First-principles data

With HSE06+D3, we obtain for HfRuI6 (space group P-31m, No. 162) ((0001) in-plane biaxial strain of +1.5%) a cell volume per atom of 39 Å³/atom.

Calculations on Mg3Te2S (space group Cc, No. 9) with DFT-LDA yield a cell volume per atom of 28 Å³/atom.

Calculations on KYTe2 (space group R-3m, No. 166) with SevenNet-0 (machine-learned potential) yield a cell volume per atom of 36 Å³/atom.

With GFN1-xTB (tight binding), we obtain for TiPt2S2Se4 (space group P3m1) (-1.5% biaxial strain in the (0001) plane) (remark: doubtful: it relaxed to a cell whose proportions differ from the given one's by over 8%) a cell volume per atom of 18 Å³/atom.

Calculations on Ca2CuO2F2 (space group I4/mmm, No. 139) with r²SCAN+rVV10 yield a cell volume per atom of 13 Å³/atom.

Calculations on KScO2 (space group P4/nmm, No. 129) with r²SCAN-L yield a cell volume per atom of 16 Å³/atom.

Calculations on Ag2ZnPbSe4 (space group I-4, No. 82) with HSE06 hybrid DFT yield a cell volume per atom of 27 Å³/atom.

With r2SCAN meta-GGA, we obtain for AlGaSb2O8 (space group P2, No. 3) a cell volume per atom of 10 Å³/atom.

Calculations on CsCl-type cobalt aluminide with PET-OMAD-S (machine-learned potential) yield a cell volume per atom of 11 Å³/atom.

Measurements on LaMn2Si2 (I4/mmm) find a volume of 18.03 Å³/atom (diffraction). With optB86b-vdW, we obtain for LaMn2Si2 (space group I4/mmm, No. 139) a cell volume per atom of 17 Å³/atom.

Calculations on CdHfO3 (cadmium hafnate) (space group R-3, No. 148) with r2SCAN meta-GGA yield a cell volume per atom of 13 Å³/atom.

With DFT (PBEsol), we obtain for Au3InSb2 (space group I4/mmm, No. 139) a cell volume per atom of 23 Å³/atom.